Calculated properties

- lithium strontium gallium phosphide (LiSrGaP2) (space group I-4m2): DFT (PBEsol) bulk modulus B0 59 GPa
- InB2N2P (space group P3m1): PBE0 calculated bandgap energy 2.0 eV
- Pb2Au3Sb3O8 (space group R32): SevenNet-0 (machine-learned potential) lowest Γ-point phonon frequency excluding acoustic modes (imaginary reported as negative) -226.6 cm^-1
- WSSe, two-dimensional structure: DFT (PBE) (remark: doubtful) electron affinity 4.1 eV
- ordered Sn0.3Ge0.7 (space group R3m): GFN1-xTB (tight binding) (remark: without LO-TO splitting) highest phonon wavenumber at q = 0 (without LO–TO splitting) 248 cm^-1
- antifluorite Li2Te (space group Fm-3m): MS2 electron effective mass 0.36 mₑ
- InAlAsSb (space group Pmm2), -0.5% biaxial strain parallel to (001): DFT (PBE) cell parameter a 4.323 Å, b 4.365 Å, unit-cell parameter c 6.215 Å, calculated density 4.792 g/cm^3, mean NN distance 2.608 Å, minimum distance from Al to its nearest neighbors 2.540 Å
- ordered CuS0.5Se0.5 (space group P-6m2): r2SCAN+rVV10 C44 -10.27 GPa
- hafnium molybdenum cobalt silicide (HfMoCo2Si2) (space group Pmn21), lattice fixed to that of TiMoCo2Si2: DFT (PBEsol) electronic DOS in a window of about ±0.4 eV centered on the Fermi energy 0.577 states/eV per atom
- stannite-type Cu2ZnSnSe4, +1.6% biaxial strain parallel to (001): DFT (PBEsol) cell parameter a 5.756 Å, unit-cell parameter c 11.09 Å, calculated density 5.667 g/cm^3, mean NN distance 2.431 Å, minimum distance from Zn to its nearest neighbors 2.471 Å, longest Zn–X distance (X = first-shell neighbor) 2.471 Å [lab value: unstrained Cu2ZnSnSe4 (stannite, I-42m): a = 5.681, c = 11.34 Å (300 K), density = 5.675 g/cm³ (300 K, X-ray)]
- In3GaAs2Sb2 (space group Cm), (010) plane strained biaxially by +2.4%, remaining dimensions unchanged: SCAN calculated bandgap energy 0.0 eV
- intermetallic K2AgBi (space group Cmcm), ε_[100] = +1.5%, uniaxial: HSE06@PBE calculated bandgap energy 1.2 eV
- bismuth scandium aluminum oxide (BiScAl2O6) (space group I-42m), at 2 GPa: MACE-MPA-0 (machine-learned potential) atomic volume 10 A^3/atom
- cubic perovskite NaMgF3: DFT (PBEsol) shear modulus (VRH average) 44.48 GPa, Hill Young's modulus EH 111.2 GPa, total energy with respect to the Pnma structure 43.55 meV atom⁻¹, polycrystalline Poisson's ratio ν (Hill average) 0.249, longitudinal sound velocity vl (polycrystalline) 6.774 km s⁻¹ [lab value: NaMgF3 (perovskite, Pnma): shear modulus = 46.7 GPa (298 K, Voigt-Reuss-Hill average)]
- nitratine (NaNO3) (space group R-3c), at 2 GPa: DFT (PBEsol) electron effective mass 2.49 mₑ
- ordered Ge0.25Si0.75 (space group R3m), (0001) plane strained biaxially by +2%, remaining dimensions unchanged: DFT-LDA lowest Γ-point phonon frequency excluding acoustic modes (imaginary reported as negative) 96.87 cm^-1
- scandium zinc indium oxide (ScZnInO4) (space group R3m), +2.25% biaxial strain parallel to (11-20): DFT (r2SCAN) electron effective mass 0.28 mₑ
- half-Heusler ZrPdSn: GW (G0W0 from PBE) calculated direct band gap 1.587 eV
- BaSrHfTiO6 (space group F-43m): DFT (PBE) calculated direct band gap 2.506 eV
- MgCdSSe (space group Pmm2), -3% biaxial strain in the (001) plane: GW (G0W0 from PBE) calculated direct band gap 2.749 eV
- CuVOSe (space group Pmm2): RPBE net spin moment 0.5 Bohr magnetons per atom
- hafnium niobium molybdenum nitride (HfNb2Mo3N6) (space group P3m1), ε_[1-100] = -3%, uniaxial: PET-MAD-S 1.6 (machine-learned potential) atomic volume 10 A^3/atom
- CsBe2BO3F2 (space group R32), at 5 GPa: PET-OMat-S (machine-learned potential) atomic volume 13 A^3/atom [lab value: CsBe2BO3F2 (R32) at ambient pressure: volume = 13.58 Å³/atom (293 K, diffraction)]
- Pb2HfSnO6 (space group Pmm2), +0.8% uniaxial strain along [100]: DFT (PBEsol) electron effective mass 0.33 mₑ
- ordered CdSe0.2Te0.8 (space group R3m): DFT (PBEsol) electron effective mass 0.05 mₑ
- NaAgBrI (space group R3m): DFT (PBE) electron effective mass 0.25 mₑ
- ordered TiS1.5Se0.5 (space group P3m1), +1.5% biaxial strain parallel to (0001): r2SCAN+rVV10 (remark: doubtful) electronic DOS in a window of about ±0.2 eV centered on the Fermi energy 0.122 states/eV per atom
- hafnium titanium molybdenum silicide (HfTiMo2Si4) (space group Pmm2): r2SCAN+rVV10 (remark: doubtful: it includes the strain energy of another functional's geometry) E_form -0.3 eV per atom
- RuGe (space group Pm-3m): DFT (PBEsol) calculated density 10.64 g/cm^3, mean NN distance 2.602 Å, cell parameter a 3.004 Å, average nearest-neighbor distance at the 8-coordinate Ge site 2.602 Å
- tin zirconium telluride (SnZrTe4), two-dimensional structure, biaxially strained in plane by +2%: PBE+rVV10L E_vac − EF 5.4 eV
- platinum zinc oxide (Pt3ZnO4) (space group Pm-3n): DFT (r2SCAN) E_form -0.6 eV per atom
- ordered Ga0.5Al0.5N (space group P3m1): GW (G0W0 from PBE) calculated bandgap energy 4.3 eV